Relaxed structures from a DFT study of Fe on Sc's site in Sc2O3 (Ia-3)

They can include metastable forms and reference structures, such as a clean host or a free molecule. Learned potentials proposed many of the starting structures, and made any amorphous part.

A periodic cell (FeO96Sc63, atomic moments summing to 4.8 μB), relaxed in r2SCAN:
160
Lattice="-9.8336 -9.8336 0 -9.8336 0 -9.8336 0 -9.8336 -9.8336" pbc="T T T"
O -11.191 -11.1 -18.777
O -13.81 -13.352 -18.381
O -16.04 -15.688 -18.272
Sc -12.642 -14.746 -17.211
Sc -11.919 -9.843 -17.226
Sc -14.751 -12.29 -16.858
Sc -9.825 -7.383 -16.867
O -16.041 -13.81 -16.143
O -10.77 -11.229 -16.052
O -13.457 -10.772 -16.15
O -8.544 -8.896 -16.139
O -15.688 -18.272 -16.041
O -13.81 -16.144 -16.04
O -18.272 -16.041 -15.689
O -13.358 -13.462 -15.69
O -11.226 -8.545 -15.706
Sc -14.752 -14.752 -14.752
Sc -12.293 -11.941 -14.757
Sc -9.834 -9.834 -14.753
Sc -12.291 -16.858 -14.75
Sc -17.211 -12.642 -14.746
Sc -7.373 -7.726 -14.748
O -13.351 -18.382 -13.81
O -16.143 -16.04 -13.81
O -11.23 -13.463 -13.814
O -8.442 -11.123 -13.813
O -13.355 -8.547 -13.814
O -10.772 -16.149 -13.457
O -15.689 -13.357 -13.462
O -13.814 -11.231 -13.465
O -8.896 -8.443 -13.462
O -10.772 -6.312 -13.464
O -13.461 -15.69 -13.358
O -18.381 -13.809 -13.351
O -8.546 -13.814 -13.355
O -11.124 -10.773 -13.363
O -6.204 -8.896 -13.355
Sc -14.744 -17.211 -12.641
Sc -9.835 -12.293 -12.647
Sc -11.94 -14.755 -12.293
Sc -16.857 -14.75 -12.291
Sc -12.646 -9.837 -12.294
Sc -7.726 -9.836 -12.292
Sc -2.8 -9.842 -12.285
Sc -11.941 -4.918 -12.294
Sc -9.843 -17.226 -11.919
Sc -14.756 -12.293 -11.94
Sc -4.918 -12.294 -11.941
Sc -9.832 -7.375 -11.941
O -11.1 -18.776 -11.191
O -8.545 -15.705 -11.226
O -13.464 -13.814 -11.23
O -16.051 -10.77 -11.23
O -6.205 -10.772 -11.226
O -11.122 -8.897 -11.23
O -8.544 -5.856 -11.226
O -10.771 -13.361 -11.124
O -18.777 -11.191 -11.101
O -8.897 -11.23 -11.122
O -13.811 -8.443 -11.123
O -3.961 -8.442 -11.122
O -5.853 -6.312 -11.121
O -10.772 -3.528 -11.124
O -11.229 -16.052 -10.77
O -16.15 -13.457 -10.772
O -6.312 -13.463 -10.771
O -13.362 -11.125 -10.773
O -3.528 -11.124 -10.772
O -8.437 -8.546 -10.771
O -11.225 -6.206 -10.772
Sc -7.382 -16.867 -9.827
Sc -9.834 -14.753 -9.834
Sc -12.293 -12.646 -9.835
Sc -17.226 -11.919 -9.843
Sc -7.375 -11.94 -9.832
Sc -14.753 -9.834 -9.834
Sc -9.834 -9.834 -9.834
Sc -4.915 -9.833 -9.834
Sc -12.292 -7.727 -9.836
Sc -2.441 -7.748 -9.825
Sc -7.374 -7.022 -9.833
Sc -9.834 -4.915 -9.833
Sc -4.917 -4.917 -9.834
Sc -12.285 -2.8 -9.841
O -8.442 -13.462 -8.896
O -11.23 -11.122 -8.897
O -16.139 -8.543 -8.896
O -6.305 -8.543 -8.895
O -13.356 -6.205 -8.897
O -3.518 -6.211 -8.896
O -8.438 -3.616 -8.898
O -0.891 -8.476 -8.567
O -8.896 -16.14 -8.544
O -13.814 -13.356 -8.546
O -15.706 -11.226 -8.546
O -5.856 -11.224 -8.544
O -10.77 -8.437 -8.546
O -8.896 -6.306 -8.544
O -8.567 -0.891 -8.477
O -11.123 -13.812 -8.442
O -8.545 -10.77 -8.438
O -13.462 -8.896 -8.442
O -3.616 -8.898 -8.438
O -6.204 -5.854 -8.438
O -11.123 -3.962 -8.441
Sc -9.835 -12.292 -7.727
Sc -14.749 -7.373 -7.727
Sc -4.912 -7.374 -7.727
Sc -9.824 -2.442 -7.748
Sc -7.726 -14.749 -7.373
Sc -16.868 -9.825 -7.383
Sc -11.941 -9.831 -7.376
Sc -7.022 -9.831 -7.373
Sc -7.727 -4.912 -7.375
Sc -2.81 -4.918 -7.377
Sc -9.832 -7.374 -7.021
Sc -4.923 -2.457 -7.027
O -13.463 -10.772 -6.313
O -8.543 -8.895 -6.305
O -11.121 -5.853 -6.313
O -1.286 -5.858 -6.317
O -6.206 -3.978 -6.309
O -8.896 -13.355 -6.204
O -10.771 -11.224 -6.206
O -5.853 -8.436 -6.203
O -3.978 -6.31 -6.206
O -8.895 -3.518 -6.211
O -6.312 -11.12 -5.853
O -11.225 -8.544 -5.855
O -8.437 -6.204 -5.854
O -3.524 -3.628 -5.858
O -6.316 -1.286 -5.859
Sc -12.294 -11.941 -4.919
Sc -9.833 -9.833 -4.914
Sc -4.917 -9.834 -4.917
Sc -7.374 -7.727 -4.911
Sc -2.457 -7.026 -4.923
Sc -9.834 -4.917 -4.917
Sc -4.915 -4.915 -4.915
Sc 0 -4.917 -4.917
Sc -7.377 -2.809 -4.918
Sc -4.917 0 -4.917
O -8.441 -11.122 -3.962
O -6.309 -6.205 -3.977
O -1.395 -3.627 -3.979
O -8.897 -8.438 -3.615
O -5.857 -3.523 -3.628
O -3.979 -1.396 -3.627
O -11.124 -10.771 -3.529
O -6.21 -8.895 -3.518
O -3.627 -5.858 -3.525
Sc -9.842 -12.284 -2.8
Sc -4.917 -7.377 -2.809
Sc -7.025 -4.922 -2.457
Sc -7.748 -9.825 -2.442
O -3.627 -3.979 -1.395
O -5.857 -6.316 -1.286
O -8.476 -8.567 -0.891
Sc -4.917 -4.917 0
Fe 0 0 0

A periodic cell (FeO96Sc63, charge +2, atomic moments summing to 2.9 μB), relaxed in r2SCAN:
160
Lattice="-9.8336 -9.8336 0 -9.8336 0 -9.8336 0 -9.8336 -9.8336" pbc="T T T"
O -11.083 -11.036 -18.902
O -13.802 -13.343 -18.391
O -16.049 -15.69 -18.273
Sc -12.64 -14.74 -17.208
Sc -11.921 -9.851 -17.204
Sc -14.757 -12.294 -16.86
Sc -9.786 -7.368 -16.849
O -13.45 -10.771 -16.159
O -16.044 -13.808 -16.141
O -10.775 -11.231 -16.092
O -8.538 -8.907 -16.139
O -15.69 -18.273 -16.049
O -13.809 -16.142 -16.044
O -11.228 -8.547 -15.759
O -18.273 -16.049 -15.69
O -13.362 -13.462 -15.695
Sc -12.294 -16.86 -14.757
Sc -14.752 -14.752 -14.752
Sc -12.298 -11.949 -14.755
Sc -17.208 -12.64 -14.74
Sc -9.83 -9.841 -14.747
Sc -7.367 -7.729 -14.732
O -13.342 -18.391 -13.802
O -16.142 -16.044 -13.809
O -11.233 -13.469 -13.814
O -8.448 -11.124 -13.815
O -13.351 -8.549 -13.819
O -10.771 -16.16 -13.451
O -15.695 -13.362 -13.461
O -13.814 -11.233 -13.469
O -8.901 -8.447 -13.468
O -10.77 -6.314 -13.468
O -13.461 -15.696 -13.362
O -8.548 -13.82 -13.351
O -11.123 -10.774 -13.379
O -6.199 -8.897 -13.353
O -18.39 -13.803 -13.342
Sc -14.739 -17.209 -12.64
Sc -9.835 -12.297 -12.642
Sc -16.86 -14.757 -12.294
Sc -11.949 -14.755 -12.297
Sc -2.817 -9.881 -12.299
Sc -12.642 -9.836 -12.297
Sc -7.728 -9.837 -12.288
Sc -11.938 -4.935 -12.3
Sc -9.851 -17.204 -11.921
Sc -14.754 -12.298 -11.949
Sc -4.935 -12.3 -11.938
Sc -9.83 -7.379 -11.939
O -8.546 -15.76 -11.228
O -13.469 -13.815 -11.233
O -16.092 -10.775 -11.231
O -6.199 -10.766 -11.221
O -11.123 -8.896 -11.23
O -8.542 -5.852 -11.219
O -11.036 -18.902 -11.083
O -10.774 -13.379 -11.123
O -8.896 -11.231 -11.123
O -13.815 -8.448 -11.124
O -3.907 -8.438 -11.12
O -5.847 -6.316 -11.118
O -10.76 -3.528 -11.129
O -18.903 -11.083 -11.036
O -11.231 -16.092 -10.775
O -16.159 -13.451 -10.77
O -6.314 -13.468 -10.77
O -13.378 -11.124 -10.774
O -3.528 -11.129 -10.76
O -8.436 -8.545 -10.771
O -11.22 -6.199 -10.766
Sc -17.204 -11.921 -9.851
Sc -12.298 -2.818 -9.88
Sc -7.368 -16.85 -9.786
Sc -9.841 -14.747 -9.83
Sc -12.297 -12.642 -9.835
Sc -7.379 -11.939 -9.831
Sc -14.747 -9.831 -9.841
Sc -9.833 -9.834 -9.833
Sc -4.92 -9.837 -9.826
Sc -12.288 -7.729 -9.836
Sc -2.463 -7.746 -9.816
Sc -7.37 -7.025 -9.832
Sc -9.826 -4.92 -9.837
Sc -4.917 -4.917 -9.833
O -8.447 -13.468 -8.901
O -11.231 -11.123 -8.896
O -16.139 -8.538 -8.907
O -6.288 -8.543 -8.892
O -13.353 -6.2 -8.897
O -3.508 -6.217 -8.896
O -8.436 -3.575 -8.892
O -0.764 -8.584 -8.63
O -8.631 -0.765 -8.584
O -8.907 -16.139 -8.538
O -13.82 -13.351 -8.548
O -15.759 -11.229 -8.546
O -5.851 -11.219 -8.543
O -10.771 -8.436 -8.544
O -8.893 -6.289 -8.543
O -11.124 -13.815 -8.448
O -8.544 -10.772 -8.436
O -13.468 -8.902 -8.446
O -3.575 -8.892 -8.436
O -6.198 -5.853 -8.434
O -11.121 -3.907 -8.438
Sc -9.836 -12.288 -7.728
Sc -14.732 -7.367 -7.728
Sc -4.913 -7.37 -7.718
Sc -9.816 -2.463 -7.746
Sc -7.728 -14.732 -7.367
Sc -16.85 -9.786 -7.368
Sc -11.939 -9.831 -7.379
Sc -7.025 -9.831 -7.37
Sc -7.718 -4.913 -7.369
Sc -2.807 -4.91 -7.373
Sc -9.831 -7.37 -7.024
Sc -4.928 -2.459 -7.027
O -13.468 -10.771 -6.314
O -8.543 -8.893 -6.288
O -1.276 -5.865 -6.325
O -11.119 -5.847 -6.316
O -6.206 -3.972 -6.304
O -8.897 -13.353 -6.199
O -10.765 -11.22 -6.199
O -5.853 -8.434 -6.198
O -3.972 -6.305 -6.205
O -8.896 -3.508 -6.216
O -11.219 -8.543 -5.851
O -8.434 -6.199 -5.853
O -3.525 -3.623 -5.858
O -6.324 -1.277 -5.865
O -6.316 -11.119 -5.847
Sc -12.3 -11.939 -4.935
Sc -9.837 -9.826 -4.92
Sc -4.917 -9.834 -4.917
Sc -7.369 -7.718 -4.912
Sc -2.458 -7.027 -4.927
Sc -9.833 -4.917 -4.917
Sc -4.915 -4.916 -4.915
Sc 0 -4.917 -4.916
Sc -7.373 -2.807 -4.91
Sc -4.917 0 -4.917
O -6.305 -6.206 -3.972
O -1.394 -3.618 -3.977
O -8.438 -11.121 -3.908
O -8.892 -8.437 -3.575
O -5.858 -3.526 -3.623
O -3.977 -1.394 -3.618
O -11.129 -10.76 -3.528
O -6.216 -8.896 -3.507
O -3.623 -5.859 -3.525
Sc -9.881 -12.299 -2.817
Sc -4.91 -7.373 -2.807
Sc -7.746 -9.816 -2.463
Sc -7.026 -4.928 -2.458
O -3.618 -3.977 -1.394
O -5.865 -6.325 -1.276
O -8.584 -8.631 -0.764
Sc -4.917 -4.917 0
Fe 0 0 0

A periodic cell (FeO48Sc31, charge +2, net moment 3 μB), relaxed in HSE06:
80
Lattice="0 0 -9.8336 0 9.8336 0 9.8336 0 0" pbc="T T T"
Sc 7.366 2.084 -9.825
Sc 2.472 2.823 -9.779
O 8.589 8.633 -9.071
O 3.559 1.305 -8.901
O 6.324 3.62 -8.898
O 1.384 6.259 -8.896
O 9.067 1.243 -8.636
O 5.858 6.324 -8.561
O 1.199 9.068 -8.593
O 6.258 0.94 -8.451
O 0.934 3.56 -8.53
O 8.54 5.926 -8.457
O 3.906 8.454 -8.544
O 3.622 3.978 -8.441
Sc 0.01 7.368 -7.751
Sc 4.942 2.476 -7.722
Sc 2.822 0.056 -7.362
Sc 2.113 4.943 -7.36
Sc 7.028 4.935 -7.376
Sc 7.748 9.821 -7.37
Sc 0.056 2.473 -7.013
Sc 4.898 7.374 -7.032
O 1.305 0.935 -6.276
O 8.557 3.974 -6.326
O 3.62 5.869 -6.297
O 8.892 8.448 -6.261
O 6.212 8.896 -6.328
O 3.977 1.394 -6.213
O 5.867 3.538 -6.215
O 0.936 6.325 -6.216
O 8.453 1.292 -5.93
O 1.393 3.623 -5.858
O 6.293 6.212 -5.871
O 3.508 8.558 -5.862
Sc 4.915 0 -4.919
Sc 9.832 0 -4.919
Sc 2.475 2.114 -4.894
Sc 7.373 2.804 -4.937
Sc 4.915 4.916 -4.919
Sc 9.832 4.917 -4.919
Sc 2.458 7.029 -4.901
Sc 7.356 7.719 -4.945
O 6.322 1.275 -3.977
O 3.537 3.621 -3.967
O 8.438 6.21 -3.981
O 1.378 8.541 -3.909
O 0.939 1.385 -3.577
O 8.895 3.507 -3.623
O 3.964 6.295 -3.624
O 5.854 8.439 -3.626
O 8.527 8.898 -3.563
O 3.619 0.938 -3.511
O 6.211 3.964 -3.541
O 1.274 5.859 -3.512
Sc 4.933 2.459 -2.807
Sc 9.776 7.359 -2.826
Sc 2.084 0.011 -2.468
Sc 2.804 4.899 -2.462
Sc 7.718 4.89 -2.478
Sc 7.009 9.777 -2.476
Sc 9.821 2.465 -2.087
Sc 4.889 7.357 -2.117
O 1.291 3.906 -1.381
O 6.209 5.855 -1.397
O 3.574 8.893 -1.387
O 5.925 1.379 -1.295
O 3.972 3.509 -1.278
O 8.897 6.273 -1.308
O 8.632 0.765 -1.246
O 0.764 8.59 -1.203
O 8.447 3.575 -0.943
O 3.507 6.213 -0.94
O 6.272 8.528 -0.938
O 1.242 1.2 -0.767
Sc 7.359 7.01 -0.059
Sc 4.916 0 -0.002
Fe 9.832 0 -0.002
Sc -0.001 4.916 -0.002
Sc 4.915 4.916 -0.003
Sc 2.465 7.749 -0.014

A periodic cell (FeO48Sc31, charge +1, net moment 4 μB), relaxed in HSE06:
80
Lattice="0 0 -9.8336 0 9.8336 0 9.8336 0 0" pbc="T T T"
Sc 7.389 2.075 -9.813
Sc 2.468 2.818 -9.823
O 3.56 1.304 -8.897
O 6.325 3.613 -8.9
O 1.372 6.265 -8.894
O 8.446 8.529 -8.923
O 9.028 1.262 -8.613
O 1.179 9.059 -8.59
O 0.939 3.552 -8.541
O 8.536 5.858 -8.451
O 5.847 6.311 -8.548
O 3.906 8.452 -8.545
O 6.243 0.935 -8.448
O 3.63 3.986 -8.441
Sc 9.794 7.365 -7.757
Sc 4.934 2.471 -7.731
Sc 2.817 0.05 -7.375
Sc 2.106 4.94 -7.371
Sc 7.02 4.918 -7.373
Sc 7.741 9.789 -7.382
Sc 0.038 2.459 -7.026
Sc 4.894 7.371 -7.027
O 1.302 0.933 -6.294
O 8.551 3.968 -6.318
O 3.617 5.867 -6.297
O 6.203 8.885 -6.315
O 3.977 1.389 -6.219
O 5.861 3.531 -6.211
O 0.931 6.318 -6.214
O 8.895 8.434 -6.217
O 8.456 1.288 -5.914
O 1.392 3.624 -5.865
O 6.295 6.209 -5.864
O 3.508 8.558 -5.865
Sc -0.001 -0.001 -4.92
Sc 4.915 0 -4.919
Sc 2.47 2.114 -4.91
Sc 7.383 2.801 -4.932
Sc -0.001 4.916 -4.919
Sc 4.916 4.917 -4.919
Sc 2.448 7.033 -4.907
Sc 7.361 7.718 -4.928
O 6.323 1.276 -3.974
O 3.536 3.624 -3.975
O 8.439 6.208 -3.974
O 1.376 8.545 -3.924
O 0.935 1.399 -3.622
O 8.9 3.515 -3.624
O 3.969 6.302 -3.627
O 5.854 8.445 -3.62
O 3.629 0.948 -3.524
O 6.214 3.966 -3.541
O 1.28 5.866 -3.521
O 8.529 8.901 -3.545
Sc 4.936 2.461 -2.811
Sc 9.792 7.375 -2.813
Sc 2.091 0.045 -2.456
Sc 2.811 4.915 -2.466
Sc 7.724 4.893 -2.467
Sc 7.014 9.782 -2.464
Sc 0.038 2.468 -2.082
Sc 4.897 7.363 -2.109
O 1.295 3.975 -1.387
O 6.2 5.847 -1.398
O 3.588 8.897 -1.391
O 5.926 1.381 -1.293
O 3.984 3.523 -1.29
O 8.893 6.28 -1.298
O 8.652 0.773 -1.248
O 0.803 8.571 -1.226
O 1.386 1.304 -0.915
O 8.459 3.568 -0.944
O 3.506 6.22 -0.939
O 6.271 8.529 -0.941
Sc 4.915 0 -0.003
Fe 9.832 -0.001 -0.003
Sc 4.915 4.917 -0.002
Sc 9.832 4.916 -0.002
Sc 7.363 7.014 -0.016
Sc 2.442 7.758 -0.025

A periodic cell (FeO48Sc31, net moment 5 μB), relaxed in HSE06 with forces of up to 0.10 eV/Å left:
80
Lattice="0 0 -9.8336 0 9.8336 0 9.8336 0 0" pbc="T T T"
Sc 7.387 2.082 -9.827
Sc 2.452 2.81 -9.823
O 3.541 1.295 -8.898
O 6.311 3.623 -8.895
O 1.387 6.223 -8.898
O 8.476 8.56 -8.943
O 8.937 1.357 -8.562
O 0.939 3.544 -8.538
O 8.54 5.868 -8.453
O 5.856 6.31 -8.549
O 3.964 8.447 -8.546
O 1.271 8.937 -8.481
O 6.222 0.936 -8.446
O 3.625 3.981 -8.443
Sc 0.004 7.389 -7.755
Sc 4.92 2.462 -7.733
Sc 2.808 0.009 -7.386
Sc 2.105 4.925 -7.371
Sc 7.02 4.924 -7.378
Sc 7.752 9.825 -7.392
Sc 0.012 2.452 -7.026
Sc 4.912 7.377 -7.025
O 1.296 0.936 -6.296
O 8.544 3.976 -6.314
O 3.624 5.861 -6.303
O 6.211 8.893 -6.314
O 3.978 1.388 -6.212
O 5.856 3.532 -6.213
O 0.938 6.314 -6.212
O 8.896 8.443 -6.224
O 8.447 1.292 -5.872
O 1.39 3.627 -5.856
O 6.299 6.21 -5.859
O 3.522 8.544 -5.861
Sc 4.915 -0.001 -4.919
Sc 9.832 0 -4.921
Sc 2.461 2.104 -4.916
Sc 7.374 2.813 -4.925
Sc 4.915 4.916 -4.918
Sc 9.832 4.916 -4.92
Sc 2.456 7.021 -4.911
Sc 7.37 7.728 -4.924
O 6.309 1.289 -3.978
O 3.529 3.622 -3.979
O 8.442 6.206 -3.981
O 1.382 8.543 -3.966
O 0.936 1.388 -3.614
O 8.894 3.519 -3.625
O 3.975 6.301 -3.627
O 5.855 8.444 -3.628
O 3.619 0.94 -3.525
O 6.206 3.973 -3.535
O 1.287 5.855 -3.525
O 8.537 8.895 -3.543
Sc 4.918 2.457 -2.815
Sc 9.822 7.38 -2.81
Sc 2.814 4.911 -2.459
Sc 7.725 4.907 -2.467
Sc 7.024 9.824 -2.453
Sc 2.081 0.006 -2.445
Sc 9.828 2.444 -2.083
Sc 4.909 7.371 -2.108
O 8.56 0.897 -1.357
O 1.293 3.964 -1.388
O 6.206 5.853 -1.393
O 3.611 8.898 -1.39
O 5.867 1.387 -1.295
O 3.975 3.521 -1.291
O 8.891 6.288 -1.301
O 0.892 8.478 -1.276
O 1.356 1.274 -0.896
O 8.444 3.61 -0.939
O 3.521 6.211 -0.942
O 6.29 8.537 -0.942
Fe -0.001 0.001 -0.002
Sc 4.917 0.001 -0.002
Sc 0 4.916 -0.003
Sc 4.914 4.915 -0.004
Sc 7.38 7.025 -0.015
Sc 2.442 7.751 -0.012

A periodic cell (FeO48Sc31, charge -1, net moment 4 μB), relaxed in HSE06 with forces of up to 0.11 eV/Å left:
80
Lattice="0 0 -9.8336 0 9.8336 0 9.8336 0 0" pbc="T T T"
Sc 7.388 7.034 -9.823
Sc 2.435 7.743 -9.832
O 3.526 1.29 -8.893
O 6.301 3.621 -8.897
O 1.388 6.193 -8.9
O 8.399 8.508 -8.84
O 8.862 1.403 -8.536
O 0.941 3.525 -8.546
O 5.852 6.301 -8.54
O 3.993 8.446 -8.544
O 6.197 0.937 -8.449
O 3.625 3.975 -8.446
O 8.539 5.837 -8.45
O 1.319 8.835 -8.399
Sc 4.915 2.454 -7.734
Sc 9.831 7.396 -7.743
Sc 2.099 4.915 -7.383
Sc 7.021 4.912 -7.385
Sc 2.795 9.819 -7.391
Sc 7.74 9.828 -7.401
Sc 9.822 2.442 -7.043
Sc 4.919 7.379 -7.023
O 1.289 0.943 -6.31
O 8.537 3.977 -6.305
O 3.625 5.855 -6.308
O 6.208 8.893 -6.304
O 3.974 1.39 -6.21
O 5.855 3.527 -6.21
O 0.938 6.299 -6.211
O 8.897 8.444 -6.194
O 8.447 1.292 -5.851
O 1.387 3.624 -5.862
O 6.306 6.207 -5.857
O 3.531 8.538 -5.855
Sc -0.001 -0.001 -4.918
Sc 4.916 0 -4.92
Sc 2.452 2.102 -4.921
Sc 7.381 2.81 -4.917
Sc -0.001 4.916 -4.919
Sc 4.916 4.917 -4.92
Sc 2.45 7.022 -4.922
Sc 7.379 7.732 -4.916
O 6.301 1.295 -3.983
O 3.527 3.627 -3.981
O 8.444 6.209 -3.977
O 1.386 8.54 -3.987
O 0.934 1.39 -3.644
O 8.893 3.534 -3.628
O 3.976 6.305 -3.628
O 5.856 8.444 -3.629
O 3.623 0.94 -3.535
O 6.207 3.978 -3.531
O 1.294 5.857 -3.533
O 8.541 8.891 -3.528
Sc 4.913 2.452 -2.815
Sc 0.007 7.392 -2.796
Sc 2.809 4.919 -2.454
Sc 7.732 4.918 -2.456
Sc 2.09 0.007 -2.439
Sc 7.036 0.014 -2.447
Sc -0.001 2.437 -2.095
Sc 4.918 7.38 -2.103
O 8.512 0.998 -1.439
O 1.291 3.996 -1.387
O 6.205 5.857 -1.393
O 3.633 8.895 -1.391
O 5.838 1.387 -1.293
O 3.98 3.533 -1.298
O 8.891 6.308 -1.293
O 0.97 8.429 -1.302
O 1.431 1.325 -0.999
O 8.443 3.64 -0.938
O 3.53 6.21 -0.942
O 6.305 8.543 -0.945
Sc 4.915 -0.001 -0.003
Fe 9.832 -0.001 -0.003
Sc 7.397 2.09 -0.006
Sc 2.443 2.797 -0.016
Sc 4.916 4.917 -0.002
Sc 9.831 4.916 -0.002

A periodic cell (FeO48Sc31, charge -2, net moment 3 μB), relaxed in HSE06 with forces of up to 0.10 eV/Å left:
80
Lattice="0 0 -9.8336 0 9.8336 0 9.8336 0 0" pbc="T T T"
Sc 7.39 7.034 -9.82
Sc 2.425 7.739 -9.821
O 3.529 1.293 -8.894
O 6.294 3.623 -8.902
O 1.386 6.179 -8.903
O 8.325 8.459 -8.773
O 6.186 0.935 -8.455
O 8.791 1.481 -8.491
O 0.943 3.528 -8.543
O 8.534 5.809 -8.456
O 5.845 6.292 -8.536
O 4.014 8.449 -8.542
O 3.628 3.979 -8.44
O 1.357 8.77 -8.326
Sc 4.916 2.447 -7.74
Sc 9.817 7.403 -7.746
Sc 7.748 0.01 -7.415
Sc 2.092 4.916 -7.383
Sc 7.016 4.906 -7.388
Sc 2.793 9.819 -7.397
Sc 9.815 2.444 -7.043
Sc 4.927 7.387 -7.021
O 1.29 0.945 -6.312
O 8.533 3.985 -6.297
O 3.626 5.855 -6.309
O 6.211 8.898 -6.298
O 3.976 1.394 -6.207
O 5.851 3.526 -6.209
O 0.935 6.293 -6.21
O 8.902 8.448 -6.183
O 1.392 3.626 -5.857
O 6.307 6.208 -5.856
O 3.538 8.534 -5.851
O 8.453 1.296 -5.825
Sc -0.001 -0.001 -4.919
Sc 4.916 0 -4.92
Sc 2.447 2.094 -4.92
Sc 7.385 2.812 -4.912
Sc -0.001 4.916 -4.919
Sc 4.915 4.917 -4.92
Sc 2.447 7.02 -4.927
Sc 7.385 7.74 -4.918
O 6.293 1.299 -3.987
O 3.525 3.625 -3.983
O 8.439 6.207 -3.982
O 1.379 8.537 -4.013
O 0.929 1.386 -3.656
O 8.895 3.539 -3.629
O 3.98 6.306 -3.628
O 5.854 8.439 -3.632
O 3.62 0.935 -3.541
O 6.205 3.977 -3.529
O 1.299 5.849 -3.541
O 8.541 8.889 -3.526
Sc 4.904 2.445 -2.817
Sc 0.015 7.39 -2.796
Sc 2.814 4.926 -2.451
Sc 7.74 4.917 -2.455
Sc 7.037 0.014 -2.442
Sc 2.082 9.824 -2.424
Sc 0.014 2.43 -2.092
Sc 4.915 7.386 -2.098
O 8.474 1.063 -1.512
O 1.296 4.024 -1.381
O 6.202 5.853 -1.399
O 3.644 8.898 -1.385
O 5.817 1.384 -1.296
O 3.987 3.542 -1.302
O 8.888 6.305 -1.296
O 1.041 8.352 -1.347
O 1.506 1.374 -1.065
O 8.445 3.653 -0.936
O 3.537 6.209 -0.938
O 6.303 8.54 -0.945
Fe -0.001 0 -0.002
Sc 7.407 2.094 -0.017
Sc 2.441 2.798 -0.019
Sc 4.916 4.917 -0.002
Sc 9.831 4.917 -0.002
Sc 4.915 9.832 -0.003

A periodic cell (FeO48Sc31, charge -3, net moment 2 μB), relaxed in HSE06:
80
Lattice="0 0 -9.8336 0 9.8336 0 9.8336 0 0" pbc="T T T"
Sc 7.373 7.034 -9.805
Sc 2.434 7.73 -9.83
Sc 2.353 2.74 -9.722
Fe 0.587 0.59 -9.245
O 3.666 1.323 -8.955
O 6.294 3.624 -8.906
O 1.381 6.217 -8.899
O 8.272 8.443 -8.718
O 6.216 0.935 -8.453
O 8.765 1.492 -8.512
O 0.878 3.667 -8.51
O 8.523 5.815 -8.46
O 5.828 6.292 -8.536
O 3.999 8.474 -8.54
O 3.607 3.975 -8.425
O 1.321 8.766 -8.343
Sc 4.939 2.453 -7.751
Sc 9.783 7.405 -7.742
Sc 2.74 0.11 -7.479
Sc 7.729 0.004 -7.399
Sc 2.082 4.939 -7.381
Sc 7.022 4.904 -7.382
Sc 0.11 2.356 -7.094
Sc 4.904 7.407 -7.021
O 8.526 3.999 -6.291
O 3.626 5.86 -6.302
O 6.204 8.902 -6.295
O 1.323 0.879 -6.167
O 3.975 1.409 -6.226
O 5.861 3.532 -6.207
O 0.927 6.295 -6.209
O 8.898 8.443 -6.158
O 1.409 3.608 -5.859
O 6.299 6.214 -5.854
O 8.475 1.293 -5.835
O 3.542 8.528 -5.836
Sc 2.453 2.082 -4.895
Sc 7.407 2.812 -4.929
Sc 4.915 4.916 -4.918
Sc 9.829 4.896 -4.938
Sc 2.453 7.022 -4.93
Sc 7.378 7.733 -4.91
Sc 4.896 9.829 -4.937
Sc 9.824 9.83 -4.885
O 6.291 1.298 -4.005
O 3.533 3.626 -3.973
O 8.438 6.195 -3.989
O 1.374 8.523 -4.02
O 0.935 1.383 -3.617
O 8.902 3.539 -3.629
O 3.98 6.298 -3.619
O 5.844 8.438 -3.639
O 3.624 0.928 -3.539
O 6.214 3.98 -3.535
O 1.298 5.828 -3.543
O 8.534 8.868 -3.502
Sc 4.904 2.452 -2.811
Sc 0.029 7.372 -2.799
Sc 7.035 0.029 -2.461
Sc 7.733 4.924 -2.455
Sc 2.811 4.904 -2.426
Sc 2.092 9.784 -2.43
Sc 0.003 2.434 -2.103
Sc 4.924 7.379 -2.101
O 8.441 1.115 -1.56
O 1.293 3.998 -1.359
O 6.194 5.845 -1.396
O 1.117 8.272 -1.393
O 3.675 8.898 -1.392
O 5.814 1.373 -1.309
O 4 3.542 -1.307
O 8.868 6.333 -1.3
O 1.492 1.32 -1.068
O 6.333 8.534 -0.966
O 8.442 3.676 -0.936
O 3.538 6.204 -0.932
Sc 7.405 2.094 -0.05
Sc 4.896 4.896 -0.004
Sc 9.829 4.948 -0.01
Sc 4.947 9.823 -0.003
